Q: What does DFT-r2SCAN give for NaNbTe2 (P63/mmc)?
A: The net magnetic moment μ is 0.0 μB per atom.

Q: What does DFT-r2SCAN give for Ba3Ga2Ge4 (P31m, #157)?
A: The compression modulus is 46 GPa.

Task: estimate the DFT-r2SCAN result for ordered OsGe0.5Si0.5 (P2_1, #4).
Answer: density 14.14 g/cm3, energy above the convex hull of competing phases 99 meV per atom and atomization energy per atom 6.27 eV/atom

Q: What does r2SCAN+rVV10 give for Hf2MoTe2 (I4/mmm, #139)?
A: The ΔHf is -0.6 eV/atom.

Task: estimate the r2SCAN+U result for Cu2ZnTi2Ta2O12 (P1, #1).
Answer: largest local moment 0.70 μB, μ_0M_s 0.00 T and min(E_non-FM) − EFM -1 meV per magnetic atom

Q: What does r2SCAN+rVV10 give for Cs2GeCl2F2 (111) (Pnma, #62) (remark: perhaps lowered by a distortion)?
A: The surface energy σ is 0.2 J/m^2.

Q: What does DFT-r2SCAN give for Fe3Co2 (R-3m, #166)?
A: The absorption length at 30.4 nm (TDDFT) is 15.9 nm, the absorption length at 58.4 nm (TDDFT) is 6.8 nm, the 30.4 nm reflectivity calculated with time-dependent DFT is 0.96 % and the 58.4 nm reflectivity calculated with time-dependent DFT is 12.7 %.

Q: What does r2SCAN+rVV10 give for neodymium oxyfluoride (Pnma, #62)?
A: The shear modulus is 51 GPa and the modulus of elasticity in tension is 136 GPa.

Task: estimate the r2SCAN+U result for vanadium dioxide (Pbca, #61).
Answer: ΔHf -2.5 eV/atom
Experimentally, VO2 (P21/c) has a formation enthalpy of -713.8 kJ/mol, or -2.466 eV/atom (298 K, Kubaschewski thermochemical tables).

Q: What does DFT-r2SCAN give for Li2CoSi3 (20-21) (P6_3/mmc, #194) (spin polarisation off)?
A: The surface energy σ is 1.2 J/m^2.

Task: estimate the r2SCAN with the gap of HSE06, with independent particles result for CdGeS2 (R-3m, #166).
Answer: max. principal optical refractive index extrapolated to zero photon energy 3.76 and oscillator energy in the single-oscillator model of refractive index dispersion 3.5 eV

Q: What does r2SCAN+rVV10 give for AgAuSiSe3 (P2_1/c, #14)?
A: The a-axis lattice thermal conductivity at room temperature (r2SCAN, phonon BTE) is 0.42 W/m·K, the b-axis κl at room temperature obtained by solving the BTE with the r²SCAN functional is 0.44 W/m·K, the κL along c at room temperature (r2SCAN-BTE) is 0.63 W/m·K, the phonon MFP at 50% of cumulative κL at room temperature from the Boltzmann transport equation with r2SCAN is 10.6 nm, the mean κ_lat at room temperature with no phonon–isotope scattering (r2SCAN phonon BTE) is 0.49 W/m·K and the four-phonon scattering fraction for heat-carrying modes at room temperature from the Boltzmann transport equation with r2SCAN is 24.4 %.